Simulation summary

Crystal & Symmetry & experiment & Theory & Result \\
\hline
CoP$_{2}$ & P2$_{1}$/c & band gap = 0.34 eV (powder, temperature dependence of resistivity) & r2SCAN-L & calculated lowest direct bandgap 0.51 eV \\
EuAuSb & P6$_{3}$/mmc & a = 4.669, c = 8.486 Å (Ni2In type, powder, X-ray diffraction) & BLYP & a-axis lattice constant 4.834 Å; lattice parameter c 8.763 Å \\